Simulation summary

GLLB-SC gives a nanosheet of Bi3SbSe2Te4 a calculated widest gap near the Fermi level of 1.673 eV and a calculated gap between filled and empty levels of 1.673 eV.
Experimentally, VC (Fm-3m) has a volume of 9.14 Å³/atom (diffraction). GGA-PBE gives rock-salt VC in Fm-3m a volume of 9 Å³ per atom.
GGA-PBEsol gives the (110) facet of NbP (niobium phosphide) in #109 (4.7 Å thick film) a work function of 4.7 eV.
GGA-PBEsol predicts that N_O (site 1 of 6) in NbV3O8 (niobium vanadium oxide) in #25 (6.25% N substitution) has a density of states within about 0.4 eV of the Fermi level of 0.363 states/eV per atom, a spin polarisation near the Fermi level of 55.94 %, a net spin moment of the cell of 6.561 μB and a largest spin moment on one atom of 0.818 μB.
GGA-PBEsol predicts that ordered Zn0.875Cd0.125S0.25Se0.25Te0.5 in #6 has a formation energy of -0.5 eV per atom.
PET-OMAD-S (machine-learned potential) predicts that the (100) facet of TaSiAs in #129 (8.7 Å thick film) has a surface energy of 2.0 J/m².
GGA-PBEsol gives TaRe2 in I4/mmm a volume of 16 Å³ per atom.
LDA predicts that the (100) surface of HfW in Cmmm (11.7 Å film) has a density of states within about 0.2 eV of the Fermi level of 1.221 states/eV per atom.
GGA-PBEsol gives ordered SnPb3Se2.5Te1.5 in #6 a lattice constant a of 8.770 Å, a lattice constant b of 4.375 Å, a lattice constant c of 12.43 Å, a density of 7.866 g/cm³, a mean distance to the nearest neighbour of 3.018 Å and a β of the conventional cell of 90.07 °.
PBE0@PBE gives the (11-20) surface of hexagonal La2O2S in P-3m1 (6.1 Å film) a calculated band gap of 4.1 eV.
MACE-MPA-0 (machine-learned potential) gives a sheet of W2ReMoO8 an energy of mixing from WMoO4 and WReO4 as such sheets of -0.139 meV/atom.
PET-OMat-S (machine-learned potential) gives the (100) facet of CoNiB2 (cobalt nickel boride) in #11 (11.1 Å thick film) a surface energy of 2.4 J/m².
PBE+D3(BJ) gives I_i (q = 0) in ordered Cd0.5Hg0.5Cl0.75I1.25 in #25 (24-atom simulation cell) (remark: doubtful) a net spin moment of the cell of 0.334 μB and a largest spin moment on one atom of 0.121 μB.
rev-vdW-DF2 gives BiSnSbTe4 in #12 a calculated widest gap near the Fermi level of 0.239 eV and a calculated gap between filled and empty levels of 0.239 eV.
GGA-PBE gives P_Ge in Si2CGe in #160 (substitution level 1/7) a density of states within about 0.4 eV of the Fermi level of 0.217 states/eV per atom.
HSE06@PBE gives the (0001) facet of β-Ge3N4 (6.2 Å thick film) an ionization energy of 7.1 eV.